formula  symmetry  system  theory  remark  result  measured
alpha-Ta₂C  -  -  DFT-PBEsol  -  DOS near E_F (about ±0.4 eV) 0.288 states/eV per atom; Voigt–Reuss–Hill shear modulus 149.2 GPa; isotropic Young's modulus in the Voigt–Reuss–Hill (VRH) scheme 378.6 GPa; elastic modulus C11 495.9 GPa; elastic modulus C12 169.4 GPa; elastic modulus C13 151.4 GPa  -
V₆TiHf  P4mm, No. 99  superlattice with a 1 + 1 repeat  DFT-r2SCAN  -  DOS near E_F (about ±0.4 eV) 1.534 states/eV per atom  -
Ni₂ZrHfSi₂Ge₂  Pm, No. 6  superlattice with a 2 + 2 repeat  DFT-HSE06  -  theoretical energy band gap 0.00 eV  -
B8 AlAs  -  -  DFT-r2SCAN  -  volume 18.1 Å^3/atom  AlAs (F-43m): volume = 22.67 Å³/atom (diffraction)
YGa2  Fd-3m  -  MACE-MPA-0 (machine-learned potential)  -  volume 19.5 Å^3/atom  YGa2 (P6/mmm): volume = 21.05 Å³/atom (diffraction)
MgPb2SnS4  C2/m  -  HSE12  -  theoretical energy band gap 1.01 eV  -
Ru₄CoMnSb₂  P4/mmm, No. 123  superlattice with a 2 + 2 repeat  DFT-PBEsol  not the ground state  formation energy from the elements 0.12 eV atom⁻¹  -
Fe2Pt2NiAuCu2  P-4m2  1 + 1 superlattice  DFT (LDA)  -  total magnetic moment per atom 0.93 μB/atom  -
Hf₂CSe  R3m, No. 160  -  DFT-r2SCAN  -  volume 15.8 Å^3/atom  -
SiGeO4  P21  2 + 2 superlattice  DFT-PBEsol  -  theoretical energy band gap 4.14 eV  -
Nb₂SeS  Pmm2, No. 25  superlattice with a 3 + 3 repeat  DFT-r2SCAN  -  DOS near E_F (about ±0.4 eV) 0.614 states/eV per atom  -
ζ′-SnAu₅  -  -  DFT-r2SCAN  -  volume 18.4 Å^3/atom  volume = 17.88 Å³/atom (diffraction)
CdMg₃Ca₄  Im3̄m, No. 229  -  DFT-PBEsol  -  formation energy from the elements -0.15 eV atom⁻¹  -
AgCuTh₂As₂O₂  P4̄m2, No. 115  -  DFT (LDA)  -  DOS near E_F (about ±0.4 eV) 0.052 states/eV per atom  -
Ir₂LiSi  Fm3̄m, No. 225  -  SevenNet-0 (machine-learned potential)  -  volume 12.3 Å^3/atom  -
Ba₂CPNIBr  Cm, No. 8  superlattice with a 1 + 1 repeat  GW (G₀W₀@HSE06)  -  lowest photon energy hν with α ≥ 10 μm⁻¹ 4.818 eV; R(589 nm) 9.901 %; real part of the complex refractive index at 589 nm 1.918; extinction coefficient k at 589 nm 0.000; real part of the complex refractive index at 193 nm 2.023; extinction coefficient k at 193 nm 0.737  -
FeMnNi₂  P4/mmm, No. 123  superlattice with a 1 + 1 repeat  PET-OMat-S (machine-learned potential)  not the ground state  volume 11.2 Å^3/atom  -
ZrMoSe4  Cm  -  rVV10  -  DOS near E_F (about ±0.4 eV) 0.631 states/eV per atom  -
Zn₄CuCaBaGe₃  Pmm2, No. 25  superlattice with a 1 + 1 repeat  PET-OMAD-S (machine-learned potential)  -  formation energy from the elements -0.33 eV atom⁻¹  -
GaNi₃Te₂  -  two-dimensional (2D) nanosheet, 180°-twisted bilayer, Te-on-Ni stacking  PBEsol+DMFT  -  theoretical energy band gap 0.00 eV  -
FePrGe₂  Cmcm, No. 63  -  DFT-PBEsol  -  theoretical density 7.948 g/cm^3; mean nearest-neighbor separation 2.538 angstrom; length of lattice vector a 4.067 angstrom; cell length b 17.14 angstrom; length of lattice vector c 4.100 angstrom; mean Ge–neighbor distance (3 nearest neighbors) 2.390 angstrom  -
TlCuO2  P63/mmc  -  DFT-r2SCAN  -  volume 15.3 Å^3/atom  -
ZrLaP₂  R3̄m, No. 166  -  DFT (LDA)  -  DOS near E_F (about ±0.4 eV) 0.400 states/eV per atom  -
altaite (PbTe)  -  -  DFT-HSE06  -  length of lattice vector a 6.518 angstrom; theoretical density 8.032 g/cm^3; mean nearest-neighbor separation 3.259 angstrom; mean Pb–neighbor distance (6 nearest neighbors) 3.259 angstrom  a = 6.45 Å (cubic NaCl type, 300 K), density = 8.2459 g/cm³ (altaite, 298 K, X-ray)
Ca2Rh2SiGeN2  P4mm  1 + 1 superlattice  HLE17  -  DOS near E_F (about ±0.4 eV) 0.207 states/eV per atom  -
In₈TeSeS₂  Pmm2, No. 25  superlattice with a 2 + 2 repeat  DFT-PBEsol  -  formation energy from the elements -0.26 eV atom⁻¹  -
PdPtZr₃Hf₃  R3̄, No. 148  superlattice with a 2 + 2 repeat  r²SCAN-L  doubtful: it includes the strain energy of another functional's geometry  formation energy from the elements -0.38 eV atom⁻¹  -
InPtBaGe₂  I4mm, No. 107  -  PET-MAD-S 1.6 (machine-learned potential)  -  volume 23.4 Å^3/atom  -
NiTe  -  two-dimensional (2D) nanosheet  vdW-DF2  -  formation energy from the elements -0.03 eV atom⁻¹  -
InTlTi₆N₂  P4/mmm, No. 123  superlattice with a 1 + 1 repeat  DFT-r2SCAN  -  formation energy from the elements -0.93 eV atom⁻¹  -
Bi₂CuFe₃Sb₂Te₄  P1, No. 1  superlattice with a 2 + 2 repeat  DFT-PBEsol  not the ground state  volume 28.2 Å^3/atom  -
Pd₅Ni₅Fe₂  Pmma, No. 51  superlattice with a 2 + 2 repeat  DFT-r2SCAN  -  theoretical density 10.17 g/cm^3; mean nearest-neighbor separation 2.495 angstrom; length of lattice vector a 11.18 angstrom; cell length b 3.761 angstrom; length of lattice vector c 7.281 angstrom; mean Ni–neighbor distance (12 nearest neighbors) 2.570 angstrom  -